| Crystal | Symmetry | Case | Functional | Remark | Result | experimental value |
|---|---|---|---|---|---|---|
| BeIn<sub>15</sub>As<sub>15</sub>Te | No. 8 | start: HSE06 | GW (G₀W₀@HSE06) | - | theoretical band-gap energy 0.79 eV | - |
| Mg<sub>3</sub>Hf<sub>4</sub>Co<sub>4</sub>Cu<sub>3</sub>Sb<sub>7</sub>(010) | No. 44 | spin-unpolarized | r²SCAN | may be polar | surface energy per unit area 0.94 J/m² | - |
| actinium fluoride | No. 194 | - | HSE | - | theoretical band-gap energy 9.05 eV | - |
| aluminum monotelluride | No. 12 | - | r2SCAN+rVV10 | - | theoretical direct band gap 1.59 eV | - |
| K<sub>2</sub>Si<sub>2</sub>H<sub>7</sub> | No. 146 | - | a fit to the RPA's screening (on r2SCAN's bands) | - | screening parameter 1.13 Å⁻¹ | - |
| SrLaCuZnSi<sub>2</sub> | No. 156 | - | r²SCAN | - | ρ<sub>calc</sub> 5.04 g/cm³; decomposition energy ΔE<sub>d</sub> (compound minus competing phases) 7 meV/atom; crystal binding energy relative to isolated atoms 3.99 eV atom⁻¹; density of states at the Fermi energy 0.41 per eV per atom | - |
| double perovskite Mn<sub>2</sub>CrSbO<sub>6</sub>(101) | - | - | r2SCAN+U | - | surface energy per unit area 1.22 J/m² | - |
| BaPo | Fm-3m | - | HSE | - | theoretical band-gap energy 2.06 eV | - |
| La<sub>47</sub>HfAl<sub>16</sub> | No. 139 | - | r²SCAN | - | ρ<sub>calc</sub> 6.03 g/cm³; decomposition energy ΔE<sub>d</sub> (compound minus competing phases) 50 meV/atom; crystal binding energy relative to isolated atoms 4.10 eV atom⁻¹; density of states at the Fermi energy 1.16 per eV per atom | - |
| RbBa<sub>2</sub>Sr<sub>2</sub>Ca<sub>2</sub>H<sub>5</sub>S<sub>4</sub> | No. 12 | - | r²SCAN | - | magnetic moment 0.00 μB/atom | - |
| ThHf2ZrN4 | R-3m | (0001) surface | r²SCAN | - | work function 3.23 eV | - |
| KYPt<sub>4</sub> | No. 166 | - | r²SCAN | - | average volume per atom 19.3 Å^3/atom | - |
| K2La2Zn13 | R-3m | - | r2SCAN+rVV10 | - | theoretical band-gap energy 0.00 eV | - |
| Rb<sub>2</sub>LiCuMg<sub>2</sub>Te<sub>4</sub> | No. 21 | - | r2SCAN+rVV10 | - | magnetic moment 0.00 μB/atom | - |
| Hf<sub>2</sub>Ta<sub>4</sub>Rh<sub>7</sub>Sb<sub>6</sub>As(-111) | No. 1 | - | r²SCAN | may be polar | surface energy per unit area 1.79 J/m² | - |
| CrV<sub>3</sub>MoO<sub>12</sub> | No. 5 | - | r2SCAN+U | the magnetic order is undecided | largest site-resolved magnetic moment 2.38 μB; magnetisation μ<sub>0M</sub> 0.17 T; E(lowest non-FM order) − E(FM) 0.0 meV per magnetic atom | - |
| InAl<sub>4</sub>N<sub>5</sub> | No. 82 | - | r²SCAN | - | shear modulus 112 GPa; Young's modulus 281 GPa | - |
| Gd<sub>3</sub>SiON<sub>3</sub>H<sub>2</sub> | No. 36 | - | HSE | - | theoretical band-gap energy 2.46 eV | - |
| NaHf3Zr6Al6C12Bi2 | R-3m | - | r²SCAN | - | formation energy from the elements -0.70 eV atom⁻¹ | - |
| Mg<sub>4</sub>Rh<sub>7</sub>P<sub>6</sub> | No. 229 | - | r²SCAN | - | average volume per atom 14.2 Å^3/atom | volume = 14.18 Å³/atom (diffraction) |
| magnesium carbonate | No. 62 | - | G₀W₀@r2SCAN | - | theoretical E<sub>g</sub> (G0W0) 8.80 eV | - |
| Ti<sub>8</sub>Ga<sub>2</sub>C<sub>4</sub>Bi<sub>3</sub>(0001) | No. 160 | slab: large | r²SCAN | - | E<sub>ads</sub>(Cl) from r2SCAN -1.22 eV; ΔE_OH* (r2SCAN) -2.10 eV; atomic chlorine adsorption energy minus OH adsorption energy from the r²SCAN meta-GGA 0.88 eV | - |
| zinc uranate(11-1) | No. 14 | - | r²SCAN | - | ionization potential 6.66 eV | - |
| RbB<sub>4</sub>CN<sub>3</sub> | No. 194 | - | HSE | - | theoretical band-gap energy 2.31 eV | - |